{"formula": "thallium lead telluride Tl4PbTe3", "sg": "I4/mcm", "xc": "BEEF-vdW", "energy of formation [eV/atom]": -0.35}
{"formula": "LiYF4", "sg": "I41/a", "xc": "PBEsol, harmonic, on the crystal relaxed again in that", "highest phonon at Γ with LO-TO splitting [cm⁻¹]": 570}
{"formula": "CsCl-type RuGa", "expt.": "a = 3.01 Å (diffraction)", "xc": "r2SCAN meta-GGA", "lattice constant a [Å]": 2.999}
{"formula": "yttrium iron oxide Y3Fe5O12", "sg": "Ia-3d", "expt.": "Debye temperature 600 K", "xc": "r2SCAN0", "Debye temperature [K]": 587}
{"formula": "MnTiO3-I", "case": "using the r2SCAN+U-optimized structure", "xc": "r2SCANh", "calculated band gap [eV]": 3.10}
{"formula": "ZnTe", "sg": "F-43m", "expt.": "a = 6.103 Å (cubic)", "xc": "DFT-LDA", "lattice constant a [Å]": 5.996}
{"formula": "C15 GdIr2", "expt.": "a = 7.55 Å (C15 Cu2Mg type)", "xc": "revPBE", "lattice constant a [Å]": 7.640}
{"formula": "CoS2", "sg": "Pa-3", "expt.": "bulk modulus 118.3 GPa (cattierite, single crystal, isothermal, linear P-V fit to 3.6 GPa, static compression)", "xc": "rVV10", "bulk modulus [GPa]": 115}
{"formula": "rocksalt BaSe", "expt.": "a = 6.59 Å (rock salt)", "xc": "rev-vdW-DF2", "lattice constant a [Å]": 6.599}
{"formula": "zircon LuVO4", "expt.": "band gap 3.87 eV (luminescence excitation spectra)", "xc": "r2SCAN+D3", "calculated least direct gap [eV]": 3.33}
{"formula": "RbY(TeO3)2", "sg": "Pnma", "expt.": "volume 17.90 Å³/atom (298 K, diffraction)", "xc": "DFT (PBEsol)", "volume [Å³/atom]": 17.9}
{"formula": "B2 NiGa", "expt.": "volume 12.09 Å³/atom (diffraction)", "xc": "HSE06+D3", "volume [Å³/atom]": 11.5}
{"formula": "IrGe", "sg": "Pnma", "expt.": "formation enthalpy -66.2 kJ/mol (by direct synthesis calorimetry)", "xc": "HSE06 hybrid DFT", "energy of formation [eV/atom]": -0.45}
{"formula": "Nd3Ga3Ge2O10S3", "sg": "P-62c", "case": "at the r²SCAN equilibrium geometry", "xc": "G₀W₀@r2SCAN", "remark": "4f levels left out", "calculated band gap [eV]": 5.32}
{"formula": "chromium antimonide CrSb2", "sg": "Pnnm", "expt.": "volume 22.59 Å³/atom (diffraction)", "xc": "HSE06 hybrid DFT", "volume [Å³/atom]": 23.5}
{"formula": "rocksalt NiO", "expt.": "bulk modulus 199 GPa (bunsenite, 298 K, isothermal)", "xc": "PBE0", "bulk modulus [GPa]": 213}